Computed values

Within OFR2, Ir6CoGa5 [#71] is found to have a density of states within about 0.4 eV of the Fermi level of 0.296 states/eV per atom, a spin polarisation near the Fermi level of -11.79 % and a largest spin moment on one atom of 1.847 μB. A neutral palladium antisite on the magnesium site in MgPt6Pd [#225] (32 atoms/cell) was studied in PBEsol, where its density of states within about 0.4 eV of the Fermi level equals 1.121 states/eV per atom. Within r2SCAN, Hf3ZrBi2P2 [#156] is found to have a density of states within about 0.4 eV of the Fermi level of 0.294 states/eV per atom. Neutral interstitial ruthenium in BaRu2Ge2 [#70] (30 atoms/cell) was studied in r2SCAN, where its density of states within about 0.4 eV of the Fermi level equals 0.432 states/eV per atom. A zinc substitutional on germanium (next to 4 Ni, 4 Pd and 1 Ti) in TiPdNi2Ge2 [#99] (1-in-8 replacement) was studied in LDA, where its density of states within about 0.4 eV of the Fermi level equals 0.918 states/eV per atom, its net spin moment of the cell equals 0.001 μB and its largest spin moment on one atom equals 0.001 μB. As measured, VMoO5 (P4/n) has an ordered moment of 0.41 μB (for V, 2 K, neutron powder diffraction). Within LDA, VMoO5 [#85] is found to have a density of states within about 0.4 eV of the Fermi level of 0.316 states/eV per atom and a largest spin moment on one atom of 0.001 μB. Within r2SCAN+SOC, an antimony substitutional on tellurium (next to 5 Pb and 1 Sn) in Pb3Sn2HgTe6 [#6] (1-in-12 replacement) (remark: doubtful: the cells may differ in a second way, such as a distortion that only some of them made, so their differences needn't come from the stated change) is found to have a density of states within about 0.4 eV of the Fermi level of 0.315 states/eV per atom. A rhodium substitutional on iridium in IrPt [#129] (1-in-16 replacement) was studied in HSE06 (remark: doubtful: the average over energy may be far from the value at the Fermi level itself, and can even change the other way), where its density of states within about 0.4 eV of the Fermi level equals 0.798 states/eV per atom. Within PBEsol, La2Pd3IrSn4 [#21] is found to have a density of states within about 0.4 eV of the Fermi level of 0.595 states/eV per atom. Within r2SCAN, Ti2TaMo3 [#156] is found to have a density of states within about 0.4 eV of the Fermi level of 0.961 states/eV per atom. Within HISS, a neutral oxygen interstitial defect in Ti4ZnN2 [#63] (42 atoms/cell) is found to have a density of states within about 0.4 eV of the Fermi level of 0.313 states/eV per atom. A barium substitutional on strontium (9-fold site) in Sr5MgZn2 [#69] (1-in-20 replacement) was studied in BEEF-vdW, where its density of states within about 0.4 eV of the Fermi level equals 1.140 states/eV per atom. Within r2SCAN, a neutral missing niobium atom in Nb2VSi2 [#127] (30 atoms/cell) is found to have a density of states within about 0.4 eV of the Fermi level of 0.553 states/eV per atom. Within HISS, a neutral missing rhodium atom in Rh6In3B2Sn2 [#189] (26 atoms/cell) is found to have a density of states within about 0.4 eV of the Fermi level of 0.278 states/eV per atom. A bismuth substitutional on selenium (site 3 of 7) in Ta2W2SSe7 [#156] (1-in-21 replacement) was studied in r2SCAN+D3(BJ), where its density of states within about 0.4 eV of the Fermi level equals 0.477 states/eV per atom. Within r2SCAN, a neutral missing ruthenium atom (site 3 of 4) in TaNbRu4Co2 [#25] (32 atoms/cell) is found to have a density of states within about 0.4 eV of the Fermi level of 1.046 states/eV per atom. Within r2SCAN+SOC, a neutral missing gallium atom (site 1 of 3) in Ba2Pd3Ga4Sn [#21] (30 atoms/cell) is found to have a density of states within about 0.4 eV of the Fermi level of 0.488 states/eV per atom. A phosphorus substitutional on arsenic in In3AlAsSb3 [#156] (1-in-4 replacement) was studied in r2SCAN, where its density of states within about 0.4 eV of the Fermi level equals 0.049 states/eV per atom. Within PBEsol, a neutral missing tungsten atom (site 3 of 3) in ordered W0.75Mo0.25 [#139] (32 atoms/cell) is found to have a density of states within about 0.4 eV of the Fermi level of 0.539 states/eV per atom. Within SOGGA11, a neutral Se vacancy (site 5 of 6) in Pt5S3Se6Te [P3m1] (45-atom cell) is found to have a density of states within about 0.4 eV of the Fermi level of 0.305 states/eV per atom. An indium substitutional on magnesium in MgRhSb [#216] (1-in-8 replacement) was studied in optB88-vdW, where its density of states within about 0.4 eV of the Fermi level equals 0.620 states/eV per atom. Y3BiTe2 [#12] was studied in BEEF-vdW, where its density of states within about 0.4 eV of the Fermi level equals 0.464 states/eV per atom. W substituting for Ta in D022 TaAl3 [I4/mmm] (1 in 9) was studied in v2-sregTM, where its density of states within about 0.4 eV of the Fermi level equals 0.203 states/eV per atom. Within BLYP, an aluminum substitutional on cobalt (next to 6 Co, 3 Cu and 3 Ni) in Co4NiCu [#146] (1-in-16 replacement) is found to have a density of states within about 0.4 eV of the Fermi level of 1.093 states/eV per atom, a spin polarisation near the Fermi level of -64.84 % and a largest spin moment on one atom of 1.602 μB.